| Formula | Symmetry | Method | Result | expt. |
|---|---|---|---|---|
| 3R-tantalum(IV) sulfide | R3m | r²SCAN+rVV10, harmonic | ω_min at cell-doubling q-points (r2SCAN, negative if imaginary) -89 cm^-1; largest vibrational wavenumber at the Brillouin-zone centre (r2SCAN, LO shift omitted) 405 cm^-1; min. optical phonon freq. at Γ (DFT-r2SCAN, neg. if imag.) 231 cm^-1; maximum phonon frequency (r2SCAN) 405 cm^-1; ω of the most imaginary phonon mode (vdW-corrected r2SCAN, negative, 0 if absent) -89 cm^-1 | TaS2 (2H, P63/mmc): highest zone-centre phonon 400 cm⁻¹ (Raman spectroscopy) |
| orthorhombic CrCuS4V | Imma | r²SCAN | mean interband contribution to Im ε between 800 and 2500 nm 11.7; spectrally averaged (700–1350 nm) volume-normalised absorption of a small nanosphere in water 8.87 μm² per μm³; spectrally averaged (400–700 nm) volume-normalised absorption of a small nanosphere in water 10.4 μm² per μm³ | - |
| triclinic Ag2CdSe3SiTe | P1 | r²SCANh | computed direct band gap 1.74 eV; computed band gap with SOC 1.64 eV; mass density 5.52 g cm⁻³; ΔE vs. competing phases 33 meV per atom | - |
| trigonal Ge3Se2Te | P3m1 | HSE06+D3 | computed energy gap 0.66 eV | - |